Simulation summary

[r2SCAN] indium disilicate in P2_1/c: volume = 12 Å³/atom [measured: In2Si2O7 (C2/m): volume 11.89 Å³/atom (300 K, diffraction)]
[HSE06] Rh8CuAu in P4/m: volume = 14 Å³/atom
[Stillinger-Weber (force field)] Zn3Se2Te in Pmm2: volume = 25 Å³/atom
[HSE06] Sn2InN in R3m: volume = 21 Å³/atom
[HSE06] Cs3TlF4 in R3m, -1% biaxial strain in the (0001) plane: volume = 27 Å³/atom
[r2SCAN+rVV10] ordered In0.75Al0.25N in P-43m: volume = 14 Å³/atom
[r2SCAN+SOC] TiNiGa in P-62m, -0.5% biaxial strain in the (10-10) plane: volume = 14 Å³/atom [measured: unstrained TiNiGa (P-62m): volume 14.08 Å³/atom (diffraction)]
[HSE06+D3] Be4SeS3 in I4mm: volume = 17 Å³/atom